DFT results

r2SCAN+U predicts that CsFeP2O7 (P21/c) has a magnetic moment per atom of 0.00 μ_B/atom.
DFT (LDA) gives CsMgBr3 (P63/mmc, #194) a magnetic moment per atom of 0.00 μ_B/atom.
Boltzmann equation in PET-MAD, on a structure that the potential relaxed and DFT didn't gives GaTaO4 (Pbcn, #60) (temperature: 300) a relative coherence contribution to the lattice thermal conductivity at 300 K (BTE, machine-learned potential) of 8 %, a four-phonon scattering fraction for heat-carrying phonons at 300 K (BTE, MLIP) of 5 %, a thermal-conductivity-weighted median phonon mean free path at 300 K from the BTE with a machine-learning interatomic potential of 39.2 nm, a lattice contribution to the a-axis thermal conductivity at 300 K (MLFF + BTE) of 9.62 W/(m K), a κL along b at 300 K (BTE, MLIP) of 6.64 W/(m K) and a c-axis κ_lat at 300 K from Boltzmann transport with a machine-learned force field of 10.23 W/(m K).
DFT-PBEsol gives NaHf3N4 (R-3m, #166) a phonon-limited resistivity along the most conductive direction at 300 K of 78.30 μΩ cm, a ρ_max/ρ_min over crystal directions of 18.38, a phonon contribution to the electrical resistivity at 77 K (Ziman formula) of 18.18 μΩ cm, a phonon-limited (1/ρ)(dρ/dT) at T = 300 K of 0.39 % per K, a Drude transport lifetime τtr at T = 300 K of 3.8 fs and a Drude plasma frequency ωp from PBEsol of 3.34 eV.
DFT-PBE gives LiMgIr2 (Fm-3m) a formation energy of 0.01 eV/atom.
DFT-r2SCAN gives Sr2Pd2N (Pmmm, #47) a site magnetic moment (max.) of 0.06 μ_B, a saturation magnetization of 0.02 T and a modulus of the electron spin polarization P(EF) of 10 %.
r2SCAN+rVV10 predicts that TlAgSe (F-43m, #216) has a formation energy of -0.16 eV/atom. Experiment gives TlAgSe (Pnma) a formation enthalpy of -74.3 kJ/mol (298 K, EMF).
rev-vdW-DF2 predicts that Cs4SnSbF3 (P3m1, #156) has a formation energy of -1.98 eV/atom.
DFT-r2SCAN gives BiFeS (P21/c) a volume of 20.2 Å^3/atom.
DFT-r2SCAN gives GaAsP2O8 (C2) a magnetic moment per atom of 0.00 μ_B/atom.
DFT-PBEsol gives TiBCl (P-3m1) (wavelength: 633, thickness: 10) a chroma C* of 6, a planar-surface αs of 56 %, a T_vis (daylight, 10 nm thick film) of 46 %, a bandwidth of hyperbolic dispersion of 0.24 eV and a reflectance contrast between polarisations at 633 nm of 10 points.
r2SCAN+rVV10 predicts that BaTeS2 (P-421m) has a magnetic moment per atom of 0.00 μ_B/atom.
DFT-r2SCAN predicts that ordered Mg0.5Zn1.5TiO4 (P2221, #17) has a formation energy of -2.58 eV/atom.
DFT-r2SCAN predicts that tetragonal BiOI (P4/nmm, #129) has a magnetic moment per atom of 0.00 μ_B/atom.
DFT-r2SCAN gives Li2NiGe (F-43m, #216) an average 700–1350 nm optical absorption per particle volume for a small spherical nanoparticle in water of 5.3 μm² per μm³ and an average 400–700 nm optical absorption per particle volume for a small spherical nanoparticle in water of 36.6 μm² per μm³.
DFT-PBEsol gives LiMgPdSn (F-43m, #216) a formation energy of -0.61 eV/atom.
DFT-r2SCAN gives NaScTi2O6 (Pm, #6) a magnetic moment per atom of 0.00 μ_B/atom.
phonons alone in r2SCAN, at 300 K gives LaPd2Be2C (I4/mmm, #139) an electron λ_mfp (300 K, r2SCAN) of 22.5 nm.
r2SCAN+rVV10 gives Nb3S4 (P63/m, #176) a bandwidth of hyperbolic dispersion of 0.00 eV, a chroma C* of 3, a lightness index L* of 71, a CIELAB red–green component of -3, a colour coordinate b* of 0.00 and a lowest principal plasma energy of 0.89 eV.
r2SCANh gives CaC2-type LuC2 (I4/mmm) a calculated energy gap of 0.00 eV. In experiments on LuC2 (I4/mmm), the band gap is 0 eV (a metal, no gap).
r2SCAN, from the optical spectrum gives Sr4Ca3Nb8O24 (Pm, #6) (wavelength: 633, thickness: 10) a plasma frequency of the conduction electrons of 3.94 eV.
DFT-r2SCAN predicts that LiF3 (R-3c, #167) has a volume of 10.4 Å^3/atom.
DFT-r2SCAN predicts that Zr2AsSe (R-3m, #166) has a volume of 20.9 Å^3/atom.
DFT-r2SCAN predicts that Rb2BeSe2 (Ibam) has an optical dielectric constant of 3.81.